Simulation summary

## potassium chromite (KCrO₂) (space group #160)
GGA-PBE results
formation energy: -1.72 eV/atom

## Cs₂PdAs₂ (space group #63)
DD-r²SCANH with spin-orbit coupling results
DD-r²SCANH Eg(min. direct) − Eg(fundamental): 0.35 eV

## LiSnN (space group #160)
vdW-DF-cx results
magnetic moment: 0.00 μB per atom

## Co₃(P₂O₇)₂ (space group #14)
r²SCAN+U results
magnetic moment: 0.00 μB per atom

## sodium cyanate (NaOCN) (space group #46)
r²SCAN results
density: 2.05 g/cm³
cohesive energy: 5.08 eV/atom

## Au3InSe4 (space group Ibam)
HSE results
theoretical lowest direct bandgap: 1.45 eV

## AgAuBr3Cl (space group Cc), no spin
r²SCAN+rVV10 results
density: 6.01 g/cm³
cohesive energy: 2.49 eV/atom

## Ba2AsCl (space group R-3m)
r²SCAN results
formation energy: -2.01 eV/atom

## ThMnB₄ (space group #65)
r²SCAN results
theoretical band-gap energy: 0.00 eV

## manganese(II) hexafluorotitanate (MnTiF₆) (space group #225)
r²SCAN results
maximum local moment m_max: 4.21 μB
saturation magnetisation μ_0M_s: 0.00 T
energetic preference for ferromagnetism over the lowest-lying alternative ordering: -4 meV per magnetic atom

## GeO2 (space group R3)
HSE results
theoretical lowest direct bandgap: 5.84 eV
density: 3.19 g/cm³
experiment: GeO2 (rutile, P42/mnm): band gap 4.68 eV (10 K, optical absorption); GeO2 (α, tetragonal, P42/mnm): density 6.239 g/cm³ (293 K)

## Sr₅Al₉ (space group #166)
r²SCAN results
density: 3.20 g/cm³
formation energy with respect to competing phases: 0 meV/atom
cohesive energy: 3.25 eV/atom
D(EF): 0.41 per eV per atom